r²SCAN run on CsIr2O6 [Fd-3m] (remark: the magnetic order is undecided) finished: largest atomic moment = 0.42 μB, magnetisation = 0.00 T, size of the spin polarisation at Fermi level = 0.00 %, lead of parallel spins over the best other order = -2 meV per magnetic atom
r²SCAN run on HfN2 [Pa-3] finished: shear modulus = 116 GPa, Young's modulus = 302 GPa
r²SCAN run on LiMg3N8Zr4 [P-4m2] finished: density = 5.05 g/cm³, energy above competing phases = 85 meV/atom, cohesive energy = 5.71 eV/atom, states at Fermi level = 0.24 per eV per atom
r²SCAN run on Ni2PtTi [Cmcm] finished: shear modulus = 94 GPa, Young's modulus = 248 GPa
HSEsol run on Mg26SnSe27 [F-43m] finished: theoretical band gap with spin-orbit coupling = 1.63 eV, density = 3.38 g/cm³, energy above competing phases = 53 meV/atom
HSE06 run on rhombohedral NaNbO3 [R3c] finished: theoretical least direct gap = 4.30 eV, theoretical band gap with spin-orbit coupling = 4.28 eV [measured: NaNbO3 (Pbcm): smallest direct gap = 4.45 eV (295 K, spectroscopic ellipsometry), band gap = 3.4 eV (approximate typical value)]
r²SCAN run on beta-Bi2O3 finished: density = 8.88 g/cm³, energy above competing phases = 10 meV/atom, cohesive energy = 3.86 eV/atom [measured: density = 9.14 g/cm³ (β, tetragonal); Bi2O3 (P21/c): cohesive energy = 1735.6 kJ/mol (298 K, standard enthalpy of atomisation)]
r2SCAN+rVV10 run on Be3CsP9Si5 [P222_1] finished: volume = 18.6 Å³ per atom